First-principles data

At the strained cells' stresses (r²SCAN+rVV10) level, Sb2TeSe2 (space group R-3m, No. 166) shows a longitudinal modulus used as AMSET input of 62 GPa. At the r2SCAN meta-GGA level, MgCd2ZnTe4 (space group I-4) shows a density of 5.17 g/cm^3, an E_hull (compound itself excluded from the hull) of 8 meV per atom and an E_coh of 2.48 eV atom⁻¹. At the r2SCAN meta-GGA level, a (221) slab of AgF (space group Pm-3m, No. 221) shows a γ_surf of 0.5 J m⁻². At the MPB, on r²SCAN with the gap of HSE06 level, wolframite-type ScNbO4 (space group P2/c) shows a minimum wavelength for anomalous GVD in a waveguide of 589 nm. According to r2SCAN meta-GGA, Li2Ti6O13 (space group C2/m, No. 12) has a mean atomic volume of 12 A^3/atom. Experimentally, Li2Ti6O13 (C2/m) has a volume of 12.32 Å³/atom (diffraction). At the r2SCAN meta-GGA level, Th2N2S (space group P-3m1, No. 164) shows a bulk modulus of 129 GPa. According to HSE06 hybrid DFT, Mn2VO5 (space group C2/c, No. 15) has a phonon MFP at 50% of cumulative κL at room temperature from the HSE06 Boltzmann transport equation of 3.5 nm and a HSE06-BTE ratio of four-phonon to total scattering for heat-conducting modes at room temperature of 18.8 %. According to r2SCAN meta-GGA, a (010) slab of Sc5Si6 (space group Cmmm, No. 65) has a γ_surf of 1.2 J m⁻².